Calculated properties

PET-OMAD-S (machine-learned potential) gives Lu2RuP (Amm2, orthorhombic) (remark: doubtful: it relaxed to a cell whose proportions differ from the given one's by over 8%) an enthalpy of formation of -0.93 eV per atom.
DFT-PBEsol gives SnPb2CGe2 (I-4m2) an enthalpy of formation of 0.71 eV per atom.
DFT-r2SCAN predicts that BaMg2AsSb (P3m1, trigonal) has an enthalpy of formation of -1.04 eV per atom.
DFT-HSE06 predicts that Ti2CuSn (P4/mmm, tetragonal) has an enthalpy of formation of -0.24 eV per atom.
SCAN gives Au2InGaS4 (I-4) (remark: doubtful: it includes the strain energy of another functional's geometry) an enthalpy of formation of -0.42 eV per atom.
BLYP gives ordered Hf0.5Ti0.5O2 (P-42_1m, tetragonal) an enthalpy of formation of -3.54 eV per atom. Experimentally, HfTiO4 (orthorhombic alpha-PbO2 type, disordered, Pbcn) has a formation enthalpy of -2034 kJ/mol (powder, 298 K, oxide-melt solution calorimetry with tabulated oxide enthalpies).
r2SCAN+D3(BJ)-ATM predicts that SrCl4 (P-1, triclinic) has an enthalpy of formation of -1.76 eV per atom.
DFT-HSE06 predicts that SrCaPb2TeSe2S (Pm, monoclinic) has an enthalpy of formation of -1.33 eV per atom.
SevenNet-l3i5 (machine-learned potential) predicts that TmBi2O4I (P4/mmm, tetragonal) has an enthalpy of formation of -1.96 eV per atom.
SOGGA gives double perovskite MgLa2TiO6 (remark: doubtful: it includes the strain energy of another functional's geometry) an enthalpy of formation of -3.33 eV per atom.
DFT-HSE06 gives Nb2VAl3 (C2/m, monoclinic) an enthalpy of formation of -0.36 eV per atom.
vdW-DF2 predicts that H2Pb2SOI2 (Cm) has an enthalpy of formation of -0.85 eV per atom.
DFT-PBEsol predicts that Na2TlPSe4 (I-42m) has an enthalpy of formation of -0.56 eV per atom.
DFT-PBEsol predicts that Cu2CdSiSe3Te (Cm) has an enthalpy of formation of -0.29 eV per atom.
DFT-r2SCAN predicts that ZrTiPt2Si2 (P-4m2, tetragonal) has an enthalpy of formation of -1.09 eV per atom.
DFT-PBEsol predicts that SrCdOSe (P6_3mc, hexagonal) has an enthalpy of formation of -1.68 eV per atom.
r2SCAN+SOC predicts that Mg2SbN (R-3m, rhombohedral) has an enthalpy of formation of -0.66 eV per atom.
DFT (LDA) gives Sc3WO (Pm-3m, cubic) an enthalpy of formation of -1.23 eV per atom.
MS-PBEl gives ordered MgS0.25Te0.75 (Amm2, orthorhombic) an enthalpy of formation of -1.03 eV per atom.
DFT-HSE06 predicts that Ca4Sn2TeSe5 (C2/m, monoclinic) has an enthalpy of formation of -1.50 eV per atom.
DFT-HSE06 predicts that NaSrLaBr6 (P3) has an enthalpy of formation of -2.19 eV per atom.
rVV10 predicts that CuC2N3 (Cmcm, orthorhombic) has an enthalpy of formation of 0.24 eV per atom.
SevenNet-l3i5 (machine-learned potential) gives Pb5HgS6 (P-3m1, trigonal) an enthalpy of formation of -0.44 eV per atom.
optB88-vdW predicts that ScInSSe (R3m, rhombohedral) has an enthalpy of formation of -1.48 eV per atom.